[HSEsol] rhombohedral PbCsBr3 in R-3m, no. 166: E_form = -1.35 eV per atom
[r²SCAN] cubic CoLuTe in F-43m, no. 216: bulk elastic modulus = 113 GPa
[r²SCAN] KAgO2 in Cmcm: average volume per atom = 18.7 Å3/atom
[r²SCAN] TaV2AsO8 in Imm2: volumetric mass density = 6.50 g/cm^3, signed distance to the hull of all other phases (positive above) = 63 meV atom⁻¹, cohesive energy E_c = 6.00 eV per atom
[r²SCAN] cubic Mn7YO12 in Im-3, no. 204: E_form = -2.29 eV per atom
[GGA-PBE] hexagonal Pt2Ti in P6422, no. 181: average volume per atom = 15.8 Å3/atom
[HSE] NaLiS in P4/nmm: computed electronic band gap = 4.20 eV
[r2SCANh] orthorhombic Sr2SiS4 in Pnma, no. 62: computed electronic band gap = 4.12 eV; vs expt.: Sr2SiS4 (monoclinic P21/m): band gap = 4.35 eV (powder, diffuse reflectance)
[GGA-PBEsol] cubic InNaRb2H6 in Fm-3m, no. 225: computed lowest direct bandgap = 1.50 eV
[GGA-PBE] Hf2Ni in I4/mcm: average volume per atom = 18.0 Å3/atom; vs expt.: volume = 17.95 Å³/atom (diffraction)
[r²SCAN] rhombohedral VNaF3 in R3c, no. 161: computed lowest direct bandgap = 1.99 eV
[r²SCAN] hexagonal W2Ta3Si3B in P63/mcm, no. 193: E_form = -0.50 eV per atom
[r²SCAN] hexagonal Eu2O3: maximum on-site magnetic moment = 5.95 μ_B, magnetization = 1.95 T, lowest energy among non-FM spin configurations, referenced to FM = 1 meV per magnetic atom
[r²SCAN] monoclinic NaFeTe2O6 in P21/c, no. 14: lowest energy among non-FM spin configurations, referenced to FM = -11 meV per magnetic atom
[GGA-PBE] Sr3Al2Bi4 in C2/c: average volume per atom = 35.5 Å3/atom
[rev-vdW-DF2] Ti2SI2 in P-3m1, no spin: E_form = -1.05 eV per atom